Calculated properties

compound	space group	system	theory	remark	energy of formation [eV/atom]	experimental value
ordered Ta0.5Nb0.5RuCoAl	P-4m2	1 + 1 superlattice	MACE-MPA-0 (machine-learned potential)	-	-0.52	-
chalcopyrite ZnSnP2	I-42d	-	mBEEF	doubtful: it includes the strain energy of another functional's geometry	-0.21	formation enthalpy = -86.6 kJ/mol, or -0.224 eV/atom
Cu5Au5Sn2	P21	2 + 2 superlattice	DFT (r2SCAN)	-	0.01	-
AgAuBa2F2O4Sr2	C2/m	4 + 4 superlattice	SevenNet-l3i5 (machine-learned potential)	-	-2.34	-
NTi3Tl	Pm-3m	-	DFT-PBEsol	-	-0.91	-
Mn2Pd4SiGe	C2/m	2 + 2 superlattice	DFT-PBEsol	-	-0.39	-
Ta3Nb3Zn2	R32	1 + 1 superlattice	DFT (r2SCAN)	-	0.03	-
ordered MoSSe0.5Te0.5	P3m1	-	LAK	doubtful: it includes the strain energy of another functional's geometry	-0.65	-
MgO3Si post-perovskite	-	-	MACE-MPA-0 (machine-learned potential)	-	-2.70	MgO3Si (I): formation enthalpy = -3.2107 eV/atom (298.15 K, HF solution calorimetry)
FeCoZnSi	P4/mmm	1 + 1 superlattice	hybrid DFT (HSE06)	doubtful: it includes the strain energy of another functional's geometry	0.13	-
NbRuCoAl	F-43m	-	DFT-PBEsol	-	-0.47	-
FeLiSnTa	F-43m	-	RPA@r²SCAN	-	-0.24	-
Al3AsGa3N3P2	P1	2 + 2 superlattice	DFT-PBEsol	-	-0.53	-
MgCdGe2P4	R3m	2 + 2 superlattice	DFT-PBEsol	-	-0.05	-
GeIrPdSiTi2	Pm	1 + 1 superlattice	DFT (r2SCAN)	-	-0.85	-
GeIr2Sc	I4/mmm	-	RPA@r²SCAN	-	-0.70	-
BCrMo	P4/nbm	2 + 2 superlattice	TM	doubtful: it includes the strain energy of another functional's geometry	-0.34	-
Fe2LaSn2	I4/mmm	-	DFT (r2SCAN)	-	-0.23	-
Ca4Ge2LaLuN2	P4/mmm	2 + 2 superlattice	SevenNet-0 (machine-learned potential)	-	-0.92	-
InCu	P63/mmc	-	optPBE-vdW	doubtful: it includes the strain energy of another functional's geometry	0.06	-
C2N2NbVZr2	Pmm2	1 + 1 superlattice	DFT (r2SCAN)	-	-1.10	-
CsZnP	P63/mmc	-	WC	doubtful: it includes the strain energy of another functional's geometry	-0.42	-
CuPtCo2O4	P2/c	2 + 2 superlattice	DFT-PBEsol	-	-0.92	-
Cd3Hg3S4Se2	P1	1 + 1 superlattice	PBEsol+D3	doubtful: it includes the strain energy of another functional's geometry	-0.42	-
Mn2Ir5Rh5	Pmmm	1 + 1 superlattice	DFT (r2SCAN)	doubtful: it includes the strain energy of another functional's geometry	-0.15	-
Fe4CoIr7	Cmmm	-	DFT-PBEsol	not the ground state	0.00	-
InGa3PNAs2	Pmm2	1 + 1 superlattice	DFT-PBEsol	-	-0.15	-
Cu3Pt	R-3m	-	WC	doubtful: it includes the strain energy of another functional's geometry	-0.05	Cu3Pt (Pm-3m): formation enthalpy = -43.2 kJ/mol
ordered Ba0.5Sr0.5CdSb2	P4/nmm	2 + 2 superlattice	DFT (r2SCAN)	-	-0.72	-
MnRuP4	P2/m	-	DFT-PBEsol	-	-0.61	-
La2AgAuIn6	P4mm	1 + 1 superlattice	DFT-PBEsol	-	-0.46	-
Fe3Al	Fm-3m	-	DFT (r2SCAN)	doubtful: it includes the strain energy of another functional's geometry	-0.13	formation enthalpy = -78 kJ/mol (assessed experimental data)